Compound & Symmetry & System & experiment & Functional & Volume [Å³/atom] \\
\hline
Ge1 Pb1 Si14 & P$\bar{4}$m2 & - & - & PET-OMat-S (machine-learned potential) & 21.6 \\
LiGa2 & P6/mmm & - & - & PET-MAD-S 1.6 (machine-learned potential) & 16.7 \\
K4SnO4 & P-1 & -0.5% biaxial strain in the (001) plane & unstrained K4SnO4 (P-1): volume 19.83 Å³/atom (diffraction) & PBEsol & 19.8 \\
antiperovskite Fe3GaN & Pm-3m & spins ferromagnetic & - & PBE & 10.9 \\
1T-HfSe$_{2}$ & - & under biaxial strain of +1% in the (0001) plane & - & r²SCAN+rVV10 & 25.6 \\
Nb1 O8 V3 & Cmmm & - & - & MACE-MPA-0 (machine-learned potential) & 11.0 \\
α-CsPbI$_{3}$ & - & - & CsPbI3 (Pnma): volume 44.39 Å³/atom (293 K, diffraction) & AM05 & 50.7 \\
MgCdSSe & P3m1 & -1.6% biaxial strain in the (10-10) plane & - & r2SCAN & 25.3 \\
C15 ZrV2 & Fd-3m & - & volume 17.23 Å³/atom (diffraction) & PBE & 16.6 \\
Mo1 N6 Nb5 & Cmmm & - & - & SevenNet-0 (machine-learned potential) & 11.0 \\
C1 N1 Ta1 Zr1 & P4/mmm & uniaxial strain ∥ [001]: +0.8% & - & PBEsol & 11.5 \\
As2 Be1 Pb1 & R3m & uniaxial strain ∥ [11$\bar{2}$0]: -2.4% & - & PBE & 23.8 \\
Al2 Ga1 In1 O6 & Cm & under biaxial strain of +0.75% in the (010) plane & - & PBEsol & 11.0 \\
Al4 S1 Se1 Te2 & P3m1 & - & - & r²SCAN+D3(BJ) & 27.1 \\
Lu2 Sc1 Zn9 & P$\bar{3}$m1 & - & - & PBE & 18.0 \\
AgGaSn2O6 & R3 & - & - & SevenNet-0 (machine-learned potential) & 12.3 \\